Computed values

- B1 CdO, (001) biaxial strain, ε = +2%: DFT-PBEsol calculated band gap 0.00 eV [measured: unstrained CdO (Fm-3m): optical gap = 2.5 eV (direct)]
- RbAlP (C2/m), under uniaxial strain of -1.6% in the [010] direction: DD-r²SCANH calculated band gap 1.52 eV
- IrRh3Al12 (Imm2), +5.4% shear strain between [100] and [001]: DFT-r2SCAN mean distance to the nearest neighbour 2.491 Å, shortest distance from Rh to its first shell of neighbours 2.428 Å, longest distance from Rh to its first shell of neighbours 2.908 Å
- Cr$_{4}$AuGeC$_{2}$ (P$\bar{6}$m2): DFT-HSE06 formation energy 0.54 eV per atom
- WTi$_{3}$O$_{8}$ (Immm): DFT-PBEsol (remark: doubtful) formation energy -2.83 eV per atom
- FeCo3Ni3 (I4mm): DFT (LDA) net magnetic moment 1.25 μB per atom
- MgHg$_{5}$SeTe$_{5}$ (P3m1): SCAN0 calculated band gap 0.76 eV
- KFeSe$_{2}$ (C2/c), (001) biaxial strain, ε = +1.5%: DFT (LDA) net magnetic moment 0.00 μB per atom
- β-TeO2 (Pbca), -4.5% biaxial strain in the (001) plane: r²SCAN+D3(BJ) volume 14.5 Å³ per atom [measured: unstrained TeO2 (Pbca): volume = 15.36 Å³/atom (diffraction)]
- Ta8Nb3 (C2/m), -3% biaxial strain in the (001) plane, other dimensions held: DFT-r2SCAN mean distance to the nearest neighbour 2.782 Å, shortest distance from Nb to its first shell of neighbours 2.773 Å, longest distance from Nb to its first shell of neighbours 2.850 Å
- CuGe$_{2}$P$_{3}$ (Imm2): r²SCAN-L volume 19.3 Å³ per atom
- Mn$_{2}$InTaO$_{6}$ (R3): DFT-HSE06 (remark: doubtful: differences from other cells or methods may come from unequal k-meshes, smearings or other settings) largest spin moment on one atom 4.394 μB
- Nb$_{2}$WAl$_{12}$ (Cm): DFT-r2SCAN density 4.663 g/cm³, mean distance to the nearest neighbour 2.645 Å, lattice constant a 5.314 Å, lattice constant b 17.93 Å, lattice constant c 5.263 Å, β of the conventional cell 99.94 °
- C$_{6}$H$_{16}$CoN$_{10}$O$_{8}$ (P$\bar{1}$), (001) biaxial strain, ε = +1.2%: optPBE-vdW net magnetic moment 0.07 μB per atom
- La$_{6}$BiSbS$_{6}$ (Cm): MACE-MPA-0 (machine-learned potential) shear modulus (Hill average) 19.28 GPa, Young's modulus (Hill average) 49.97 GPa, Poisson's ratio (Hill average) 0.295, longitudinal speed of sound in a polycrystal 3.735 km/s, transverse speed of sound in a polycrystal 2.013 km/s, elastic Debye temperature 206.9 K
- CsClF (I4/mmm): PBEsol+D3 (remark: without LO-TO splitting) highest zone-center phonon frequency 415 cm⁻¹
- monoclinic CaSi$_{2}$O$_{5}$: PET-OMat-S+D3(BJ) (machine-learned potential) volume 10.1 Å³ per atom [measured: volume = 10.00 Å³/atom (diffraction)]
- Zr$_{3}$MoCo$_{2}$Cu$_{2}$ (P4mm): DFT-r2SCAN elastic constant C33 184.1 GPa, elastic constant C44 55.94 GPa, Poisson's ratio (Hill average) 0.362, longitudinal speed of sound in a polycrystal 5.122 km/s, transverse speed of sound in a polycrystal 2.379 km/s, elastic Debye temperature 318.9 K
- V2NbGe2 (P4/mbm): MACE-MPA-0 (machine-learned potential) bulk modulus 185 GPa
- Pb$_{3}$Ge$_{2}$SSe$_{4}$ (R3m), using the Pb$_{3}$Sn$_{2}$SSe$_{4}$ cell parameters: DFT-PBEsol hole mass (harmonic mean over directions) 0.205 m_e
- LaYTa$_{2}$O$_{8}$ (P2): DFT-PBEsol volume 12.8 Å³ per atom
- Na2CaMnP2O8 (P-3m1): DFT-HSE06 calculated band gap 5.25 eV
- Hg2ZnSTe2 (I-4m2): Stillinger-Weber (force field) lowest optical phonon at the zone centre (negative if imaginary) 52.17 cm⁻¹
- Cs$_{2}$Lu$_{2}$Bi$_{2}$S (I4/mmm), under uniaxial strain of +2.4% in the [100] direction: SCAN+rVV10 density of states within about 0.2 eV of the Fermi level 0.249 states/eV per atom